Task: estimate the DFT (LDA) result for matlockite PbFCl (-2% equibiaxial strain in (100)).
Answer: volume 18.6 Å³/atom
Measurements on unstrained PbFCl (P4/nmm) find a volume of 20.40 Å³/atom (diffraction).

Task: estimate the DFT-r2SCAN result for CoAgAl2 in P4/mmm (+1% uniaxial strain along [001]).
Answer: volume 13.8 Å³/atom

Q: What does PET-OMat-S (machine-learned potential) give for CaSeO4 in I41/a?
A: The volume is 13.0 Å³/atom.

Q: What does CHGNet 0.3.0 (machine-learned potential) give for Cs2 I6 In1 Li1 in P4/mmm (pressurized to 2 GPa)?
A: The volume is 39.2 Å³/atom.

Q: What does DFT-PBE give for ordered CdS0.75Se0.25 in P-43m ([110] axis strained uniaxially by +1%)?
A: The volume is 27.1 Å³/atom.

Task: estimate the DFT-PBE result for ordered BeTe0.25Se0.75 in P-43m.
Answer: volume 18.7 Å³/atom

Task: estimate the PET-OMat-S (machine-learned potential) result for N5 Ti1 W4 in I4/m (pressurized to 3 GPa).
Answer: volume 10.2 Å³/atom

Task: estimate the PET-MAD-S 1.6 (machine-learned potential) result for Cl1 Pb2 Sb1 in P3m1.
Answer: volume 37.0 Å³/atom

Q: What does rev-vdW-DF2 give for 1T-SnSSe?
A: The volume is 24.6 Å³/atom.

Q: What does DFT-PBEsol give for ordered Ba0.5Sr0.5TiO3 in Cm (+1% equibiaxial strain in (001))?
A: The volume is 12.4 Å³/atom.

Q: What does MACE-MPA-0 (machine-learned potential) give for Ga1 Mo3 Sn1 Zr3 in R3?
A: The volume is 18.5 Å³/atom.

Q: What does PBE+D3(BJ) give for ZrTiSn2Te8 in P2/m (+1.6% biaxial strain in the (100) plane)?
A: The volume is 29.9 Å³/atom.

Q: What does Tersoff (force field) give for hexagonal-diamond germanium?
A: The volume is 22.6 Å³/atom.
In the lab, Ge (Fd-3m) shows a volume of 22.64 Å³/atom (298 K, diffraction).

Q: What does DFT-PBEsol give for Se4 V1 Zr1 in Pc (+1.6% equibiaxial strain in (001))?
A: The volume is 21.6 Å³/atom.

Q: What does LAK give for NaNdZr2O6 in Fm-3m?
A: The volume is 14.3 Å³/atom.

Q: What does DFT-PBE give for A15 vanadium-gallium ([001] axis strained uniaxially by +0.75%)?
A: The volume is 13.7 Å³/atom.